DFT results

crystal & space group & system & method & remark & result & observed \\
\hline
delafossite CuScO2 & R-3m, No. 166 & - & PET-OMAD-S (machine-learned potential) & - & elastic-constant Debye temperature TD 377.4 K & - \\
rocksalt CaSe & Fm-3m, No. 225 & +2.25% uniaxial strain along [001], other dimensions held & GW (G0W0 from PBE) & - & calculated band-gap energy 3.65 eV & unstrained CaSe (NaCl type, Fm-3m): band gap = 3.85 eV (single crystal, 2 K, indirect, X conduction band to Γ valence band) \\
Ba3CdF8 & Pm-3m & - & LDA & - & V/N 17.0 Å³/atom & - \\
rhombohedral ScAlN2 & R-3m, No. 166 & +1.6% biaxial strain in the (0001) plane & PBEsol & - & hole effective mass (harmonic mean over directions) 0.474 m_e; strain energy per atom 8.288 meV/atom; mean biaxial stress (tension positive) 8.509 GPa & - \\
cubic LiPdGa2 & Fm-3m, No. 225 & on the lattice of LiPdAl2 & LDA & - & frequency of the lowest Γ-point optical mode (negative values denote imaginary frequencies) 156.0 cm-1 & - \\
cubic Li2O & Fm-3m, No. 225 & +1.5% shear strain between [001] and [110] & HSE06 & - & calculated band-gap energy 6.63 eV & unstrained Li2O (Fm-3m): band gap = 8.0 eV (single crystal) \\
RbKTe & F-43m & - & PBEsol & - & enthalpy of formation -0.99 eV/atom & - \\
antifluorite Li2S & Fm-3m, No. 225 & at 6 GPa & PBE+D2 & - & V/N 13.7 Å³/atom & Li2S (Fm-3m) at ambient pressure: volume = 15.62 Å³/atom (diffraction) \\
tetragonal InAl2N3 & I-4m2, No. 119 & - & PBEsol & - & enthalpy of formation -0.95 eV/atom & - \\
TaInN2 & P3m1 & - & PBEsol & - & V/N 17.8 Å³/atom & - \\
MoCoCu2 & P4mm & - & MACE-MPA-0 (machine-learned potential) & - & bulk modulus K 151 GPa & - \\
ScYAl2N4 & P4mm & - & PBEsol & without LO-TO splitting & highest optical phonon frequency at Γ 803 cm-1 & - \\
tetragonal SnSi3 & P-4m2, No. 115 & - & PET-OMAD-S (machine-learned potential) & - & V/N 23.2 Å³/atom & - \\
w-BN & P63mc & - & revPBE & - & V/N 6.0 Å³/atom & BN (F-43m): volume = 5.91 Å³/atom (diffraction) \\
orthorhombic BSb & Fmm2, No. 42 & - & rev-vdW-DF2 & - & mass per unit volume 4.673 g/cc; mean nearest-neighbour (NN) spacing 2.145 Å; lattice constant a 3.735 Å; lattice parameter c 6.431 Å; mean Sb-site bond distance (CN = 3) 2.150 Å & - \\
cubic Ga3BP4 & P-43m, No. 215 & - & PBEsol & - & empirical-model Hv 9.779 GPa; vL (polycrystal) 6.782 km/s; shear sound speed (polycrystalline) 4.004 km/s; elastic-constant Debye temperature TD 507.1 K & - \\
rhombohedral B2AsSb & R3m, No. 160 & -3% uniaxial strain along [0001] & r2SCAN & - & conduction-band effective mass 0.32 m_e & - \\
trigonal ScAlNAs & P3m1, No. 156 & - & MACE-MPA-0 (machine-learned potential) & - & C44 12.45 GPa; Poisson's ratio (Voigt–Reuss–Hill average) 0.402; vL (polycrystal) 5.434 km/s; shear sound speed (polycrystalline) 2.203 km/s; elastic-constant Debye temperature TD 282.0 K & - \\
CdS & P63/mmc & - & HSEsol & doubtful: it includes the strain energy of another functional's geometry & E − EWZ 154.5 meV/atom & - \\
tetragonal BeSO4 & I-4, No. 82 & +2% biaxial strain in the (001) plane & HSE06@PBE & - & calculated band-gap energy 8.96 eV & - \\
L12 PdCu3 & - & +0.8% biaxial strain in the (001) plane & CHGNet 0.3.0 (machine-learned potential) & - & strain energy per atom 0.386 meV/atom; mean biaxial stress (tension positive) 0.561 GPa & - \\
orthorhombic LiC & Immm, No. 71 & - & PBEsol & - & lattice constant a 3.572 Å; unit-cell edge length b 4.806 Å; lattice parameter c 5.303 Å; mass per unit volume 1.383 g/cc; mean nearest-neighbour (NN) spacing 1.718 Å; shortest center-to-vertex distance in the C coordination polyhedron 1.259 Å & a = 3.656, b = 4.834, c = 5.442 Å (single crystal, powder X-ray diffraction, on the paper's own axes), density = 1.3 g/cm³ (orthorhombic) \\
D019 Ti3Al & - & - & PET-OMAD-S (machine-learned potential) & - & enthalpy of formation -0.28 eV/atom & formation enthalpy = -100 kJ/mol \\
tetragonal YTiSn & P4/nmm, No. 129 & - & PBEsol & - & C44 39.41 GPa; direction-averaged Drude plasma frequency 2.426 eV; intraband plasma energy for polarisation parallel to the basal plane 2.720 eV; c-axis Drude plasma frequency 1.692 eV; directionally averaged resistivity–mean free path product 20.24 10⁻¹⁶ Ω m²; (ρλ)_ab 16.16 10⁻¹⁶ Ω m² & - \\